At the r2SCAN meta-GGA level, SiO2 in Fd-3m shows a V/N of 16.9 Å^3/atom. Measurements on SiO2 (Fd-3m) find a volume of 15.04 Å³/atom (diffraction).

According to DFT (PBE), AlPt2Li in Fm-3m, cubic has a V/N of 13.6 Å^3/atom.

At the r2SCAN+U level, Ca2NiWO6 in P21/c shows a V/N of 11.5 Å^3/atom. In experiments on it, the volume is 11.50 Å³/atom (diffraction).

At the r2SCAN+rVV10 level, Zn2CdLi3Sb3 in Imm2, orthorhombic shows a V/N of 22.1 Å^3/atom.

According to HSE06 hybrid DFT, MgBa3KSb3 in Pm, monoclinic has a V/N of 40.7 Å^3/atom.

At the r2SCAN meta-GGA level, AgZn2InS4 in Pc shows a V/N of 21.9 Å^3/atom.

According to r2SCAN meta-GGA, V2CaO6 in C2/m, monoclinic has a V/N of 12.3 Å^3/atom.

At the r2SCAN meta-GGA level, Cr2TiO8 in C2/m (no spin) shows a V/N of 14.0 Å^3/atom.

According to r2SCAN meta-GGA, CaAs in P-62m, hexagonal has a V/N of 26.4 Å^3/atom. In the lab, CaAs (P-62m) shows a volume of 26.39 Å³/atom (diffraction).

According to r2SCAN+rVV10, IrNaS2 in P-3m1, trigonal has a V/N of 17.6 Å^3/atom.

According to DFT (PBE), NiTa3 in I-4, tetragonal has a V/N of 16.6 Å^3/atom.

At the r2SCAN meta-GGA level, NiMg2H4 in Imm2, orthorhombic shows a V/N of 9.3 Å^3/atom. Experimentally, NiMg2H4 (C2/m) has a volume of 9.81 Å³/atom (diffraction).

According to r2SCAN+rVV10, MoCsI4 in R3m, rhombohedral has a V/N of 42.9 Å^3/atom.

According to r2SCAN+U, WNiHg2O6 in R3, rhombohedral has a V/N of 14.3 Å^3/atom.

At the r2SCAN+U+rVV10 level, V2PtBr6 in P-31m, trigonal shows a V/N of 25.6 Å^3/atom.

At the r2SCAN meta-GGA level, AuScGe in P-6m2, hexagonal shows a V/N of 18.6 Å^3/atom. In experiments on AuScGe (P63mc), the volume is 18.34 Å³/atom (diffraction).